Computed values

Compound, Space group, Case, Method, Remark, Result, expt.
wolframite InTaO4, P2/c, "(010) surface, 17.4 Å film", LDA, -, calculated minimum direct band gap 3.146 eV, -
indium aluminum selenide InAlSe₂, "Cm, monoclinic", "neutral aluminum-on-indium antisite (Al_In) (site 1 of 3), 36-atom supercell, elemental reference states", MS2, doubtful: it includes the strain energy of another functional's geometry, formation enthalpy -0.65 eV, -
ZnMgHg₆S₆Se₂, "Cm, monoclinic", -, PET-MAD-S 1.6 (machine-learned potential), -, K_0 54 GPa, -
hexagonal Li₃P, -, "(101̄0) face, 3.6 Å thin film", MACE-MPA-0+D3(BJ) (machine-learned potential), -, surface formation energy 1.37 J m⁻², -
scandium gallium oxide ScGaO₃, "C2/m, monoclinic", -, PBE, doubtful, orientationally averaged effective hole mass (harmonic average) 1.412 mₑ, -
Pt₄GeSi, "C2/m, monoclinic", "(0 1 0) face, 4.0 Å thin film", PET-OMAD-S (machine-learned potential), -, surface formation energy 1.67 J m⁻², -
TaW₂Mo₃ intermetallic, "Cmm2, orthorhombic", "(0 1 0) face, 9.0 Å thin film", vdW-DF-cx, doubtful: it includes the strain energy of another functional's geometry, surface formation energy 3.47 J m⁻², -
ScHfAg2, P4/mmm, -, PBEsol, -, lattice parameter along the a axis 3.287 Å; lattice constant c 7.078 Å; D_calc 9.536 g/cm3; average nearest-neighbor distance 2.914 Å; mean Ag–neighbor distance (14 nearest neighbors) 3.114 Å, -
rock-salt ZrN, -, "(0 0 1) face, 4.6 Å thin film", LDA, doubtful: it includes the strain energy of another functional's geometry, surface formation energy 1.96 J m⁻², -
CsBa2, P63/mmc, -, PBEsol, -, formation energy from the elements 0.16 eV per atom, -
Co2RhAl3, P-3m1, -, r2SCAN, doubtful, DOS within ~0.4 eV of E_F 0.344 states/eV per atom, -
wurtzite CdS, "P6₃mc, hexagonal", -, HSE06@PBE, -, calculated E_gap 2.00 eV, band gap 2.4 eV (bulk)
MoSi₃C₄, "P3m1, trigonal", -, PBE, without LO-TO splitting, top zone-centre optical mode 819 cm⁻¹, -
Pd₂GeSi, "Pmn2₁, orthorhombic", -, PET-OMAD-S (machine-learned potential), -, cell volume per atom 15.2 Å^3/atom, -
rutile (TiO₂), -, "(1 1 0) face, 13.0 Å thin film", PBE0+D3(BJ)-ATM, -, E_vac − E_VBM 8.87 eV, ionisation energy 8.2 eV ((110) face)
cobalt sulfide Co₉S₈, "I4/mmm, tetragonal", -, RPBE, -, DOS within ~0.4 eV of E_F 0.455 states/eV per atom, -